Computed values

Task: estimate the GAM result for the (11-20) facet of CoVSi [R-3m, No. 166] (7.5 Å film) (remark: doubtful).
Answer: maximum local spin moment 2.258 μ_B

Q: What does PBEsol give for Sc2Hf3Zr3N8 [Fmmm]?
A: The D(E) averaged from about 0.4 eV below to about 0.4 eV above E_F is 0.289 states/eV per atom and the alloy formation enthalpy from the Pm-3m parent compounds ScZr3N4 and ScHf3N4 is -1.464 meV/atom.

Task: estimate the r²SCAN result for the neutral V(Ni) defect in NiPt2Cs2Se4 [Fmmm, No. 69] (36-atom cell, from the pure elements).
Answer: E_form 1.57 eV

Q: What does MGGAC give for TiTe5 [Cmcm, No. 63] (remark: doubtful)?
A: The D(E) averaged from about 0.4 eV below to about 0.4 eV above E_F is 0.239 states/eV per atom.

Task: estimate the HISS result for C substituting for Se in chalcopyrite AgAlSe2 [I-42d] (1 in 16).
Answer: calculated widest DOS gap near the Fermi level E_F 1.584 eV and calculated HOMO-LUMO gap 1.064 eV
Experimentally, undoped AgAlSe2 (I-42d) has a band gap of 2.55 eV.

Task: estimate the r²SCAN result for the (11-20) facet of PdTiGe [P-6m2, No. 187] (6.4 Å film).
Answer: mean nearest-neighbor separation 2.573 Å, film thickness (nucleus to nucleus) 4.633 Å and shortest nearest-neighbor distance 2.462 Å

Task: estimate the HSE12s result for the (100) surface of InP [P42/mnm] (14.3 Å film).
Answer: calculated minimum direct band gap 1.808 eV
In the lab, bulk InP (cubic (-43m), F-43m) shows a band gap of 1.35 eV.

Q: What does HSE06 give for Al2AuCa [Cmcm, No. 63]?
A: The D(E) averaged from about 0.4 eV below to about 0.4 eV above E_F is 0.266 states/eV per atom.

Q: What does LDA give for the (110) surface of AgCu6 [Immm] (6.3 Å film)?
A: The D(E) averaged from about 0.2 eV below to about 0.2 eV above E_F is 0.334 states/eV per atom.

Task: estimate the LDA result for Zn2Hg2S2TeSe [Cm, No. 8] (remark: doubtful: it includes the strain energy of another functional's geometry).
Answer: formation energy -0.39 eV/atom

Q: What does r²SCAN give for the (11-20) facet of Li4NaNBr2 [R-3m, No. 166] (3.8 Å film)?
A: The ionisation energy is 3.22 eV.

Task: estimate the HLE16 result for Al4InP4As [R3m, No. 160].
Answer: ε_∞ (isotropic average) 7.144, directionally averaged long-wavelength refractive index 2.673 and birefringence n_∥ − n_⊥ relative to the optic axis 0.013

Task: estimate the BLYP result for the (100) facet of RbHS [Cmcm, No. 63] (9.8 Å film).
Answer: electron affinity χ 1.27 eV

Q: What does HISS give for the (100) facet of Ca2SrBaSb2O [I4mm, No. 107] (4.8 Å film)?
A: The calculated minimum direct band gap is 1.185 eV.

Q: What does HSE06 give for the (100) facet of Ni2YbSi2 [I4/mmm, No. 139] (5.8 Å film)?
A: The D(E) averaged from about 0.2 eV below to about 0.2 eV above E_F is 0.391 states/eV per atom.

Task: estimate the PBEsol result for Ag3Cu3O2 [P1, No. 1].
Answer: D(E) averaged from about 0.4 eV below to about 0.4 eV above E_F 0.295 states/eV per atom, Voigt–Reuss–Hill shear modulus 33.08 GPa, polycrystalline Young's modulus (Hill) 91.62 GPa, maximum phonon frequency at Γ (simulation cell) 473.3 cm-1, alloy formation enthalpy from the P-31m parent compounds Ag3O and Cu3O 19.56 meV/atom and Poisson's ratio (Voigt–Reuss–Hill average) 0.385

Task: estimate the r²SCAN result for the neutral V(Ag) defect (next to 6 Ag, 5 Au and 1 Pt) in Ag4Au3Pt [P-1, No. 2] (32-atom cell).
Answer: D(E) averaged from about 0.4 eV below to about 0.4 eV above E_F 0.318 states/eV per atom

Q: What does WC give for the (100) surface of Ag8Sb [I4/mmm] (8.7 Å film) (remark: doubtful)?
A: The WF is 4.18 eV.

Task: estimate the HSE06 result for the Mo(Pt) defect (site 3 of 3) in PtS [P42/m, No. 84] (1 in 16) (remark: doubtful: it includes the strain energy of another functional's geometry).
Answer: substitution energy 1.21 eV

Task: estimate the PET-OMat-S (machine-learned potential) result for AgIrMoW [Pmma, No. 51].
Answer: lowest optical-branch frequency at the BZ center (negative for an imaginary mode) 70.57 cm-1

Task: estimate the optB88-vdW result for Sn6Cu5Au [R-3, No. 148].
Answer: D(E) averaged from about 0.4 eV below to about 0.4 eV above E_F 0.333 states/eV per atom

Q: What does MS0 give for the (101) surface of AgF2 [I4/mcm] (6.1 Å film)?
A: The calculated VBM–CBM gap is 0.00 eV.
Experimentally, bulk AgF2 (alpha-AgF2, Pbca) has a band gap of 2.2 eV (ceramic, spectroscopic ellipsometry).

Q: What does mBEEF give for the Pb(Ni) defect in NiV3 [Pm-3n, No. 223] (1 in 8) (remark: doubtful: it includes the strain energy of another functional's geometry)?
A: The substitution energy is 2.23 eV.

Q: What does r²SCAN give for the Ru(Nb) defect in Nb3S4 [P63/m, No. 176] (1 in 12)?
A: The D(E) averaged from about 0.4 eV below to about 0.4 eV above E_F is 0.351 states/eV per atom.